Compound, Symmetry, Case, Functional, Volume [Å³ per atom], measured
tetragonal H8 Si1, "I-4m2, tetragonal", under 1 GPa, vdW-DF-C09, 9, -
monoclinic Al3 Co1 Cu2 Li1 Sc1 Ta1, "Pm, monoclinic", biaxially strained by +0.8% in the (001) plane, HSE06, 15, -
orthorhombic Al1 Mg2 N4 Sb1, "Pmn21, orthorhombic", -, HSE06, 12, -
rhombohedral Ca1 Cr1 H6, "R-3, rhombohedral", -, HSE06, 9, -
orthorhombic Fe1 Mn1 Ni2, "Pmmm, orthorhombic", -, MEAM (force field), 12, -
HgMg2S2Te, P3m1, -0.5% uniaxial strain along [0001], revTPSS, 27, -
orthorhombic Cu1 Zn1, "Pmmn, orthorhombic", -, vdW-DF-cx, 12, Cu1 Zn1 (Pm-3m): volume = 12.77 Å³/atom (diffraction)
monoclinic Cs1 H2 O8 P2 Sc1, "P21/c, monoclinic", -, r²SCAN+D3(BJ), 13, "volume = 12.88 Å³/atom (295 K, diffraction)"
trigonal Co1 O6 Pb1 Ru1, "P-31c, trigonal", -, MACE-MPA-0 (machine-learned potential), 13, -
monoclinic C4H11NO2, "P21/c, monoclinic", -, HSE06+D3(BJ), 8, "volume = 7.95 Å³/atom (200 K, diffraction)"
tetragonal Ag12 In1 Sn2, "I4/m, tetragonal", -, r²SCAN, 18, -
cubic In1 Sc3, "Pm-3m, cubic", -, LDA, 21, In1 Sc3 (P63/mmc): volume = 23.13 Å³/atom (diffraction)